Simulation summary

As measured, CrF2 (P21/c) has a = 3.513, b = 4.713, c = 5.565 Å (293 K, powder XRD, on the paper's own axes). As measured, unstrained CrF2 (monoclinic, P21/c) has a density of 3.79 g/cm³. Calculations on CrF2 (P2_1/c, #14) (uniaxial strain ε = +0.75% along [100]) with r²SCAN yield a lattice constant a of 3.572 Å, a lattice constant b of 4.668 Å, a cell parameter along the c axis of 5.530 Å, a calculated density of 3.839 g/cc, a mean nearest-neighbour distance of 1.981 Å and a minimum first-shell distance around F of 1.981 Å.